CoNiPI [P3m1] by PET-OMat-S (machine-learned potential) -> wavenumber of the lowest-lying optical phonon at the Brillouin zone centre (negative if imaginary) 81.97 cm-1
4H-SiC [P63mc], started as P63mc by HSE06@PBE -> calculated bandgap 3.2 eV [measured: band gap = 3.3 eV (4H, indirect)]
full-Heusler MnCo2Ge by r²SCAN -> density of states within about 0.2 eV of the Fermi energy 0.302 states/eV per atom, mean carrier speed at the Fermi energy 5.626 10⁵ m/s, spin polarisation near the Fermi level 83.02 %, largest on-site spin moment 3.226 Bohr magnetons [measured: ordered moment = 3.25 μB (for Mn, XMCD)]
Mg2Cd2Se3Te [Cm] by PBE -> VRH shear modulus G 14.79 GPa, Young's modulus E in the Hill approximation 39.70 GPa, νH 0.342, vL (polycrystal) 3.731 km s⁻¹, transverse acoustic velocity vT in polycrystalline form 1.829 km s⁻¹
Co3Ni2Si10 [Immm], +2% biaxial strain in the (001) plane by MACE-MPA-0 (machine-learned potential) -> strain energy per atom 9.438 meV per atom, ⟨σ∥⟩ (tension positive) 5.452 GPa
hexagonal lithium phosphide, -0.5% isotropic strain within the (11-20) plane by GW (G0W0 from PBE) -> calculated bandgap 1.5 eV
cadmium selenide [Fm-3m, cubic], uniaxial strain ε = +3.6% along [111] by PET-OMat-S (machine-learned potential) (remark: without LO-TO splitting) -> highest phonon wavenumber at q = 0 (without LO–TO splitting) 76 cm-1 [measured: unstrained CdSe (P63mc): zone-centre TO phonon = 173.8 cm⁻¹ (single crystal, A1 or E1 not distinguished, Raman scattering)]
Ca2FeReO6 [P21/c] by PBE+U -> volume per atom 12 Å³/atom
WSSe [P-6m2, hexagonal], under 1 GPa by PBE+D3(BJ) -> calculated min. direct gap 1.019 eV [measured: WSSe (alloy, P63/mmc): optical gap = 1.77 eV (1 layer, micro-photoluminescence peak)]
intermetallic AgCuAu2Sn2 [Immm, orthorhombic], uniaxial strain ε = +1.5% along [001] by PBE -> density of states within about 0.2 eV of the Fermi energy 0.361 states/eV per atom
TiTaGeSi3 [C2, monoclinic] by SevenNet-l3i5 (machine-learned potential) -> volume per atom 15 Å³/atom
TaPI [P-6m2, hexagonal] by PBE -> calculated bandgap 0.0 eV